Calculated properties

Q: What does HSE06 give for CuPdLa2Si4 (Amm2, No. 38)?
A: The calculated band gap is 0.00 eV.

Q: What does revM06 give for B1 yttrium(III) nitride ((110) plane strained biaxially by -1.6%)?
A: The calculated smallest direct gap is 3.128 eV, the energy relative to the unstrained cell is 9.938 meV/atom and the mean in-plane stress, positive in tension is -6.675 GPa.
In experiments on unstrained YN (Fm-3m), the smallest direct gap is 1.45 eV (powder, optical absorption edge).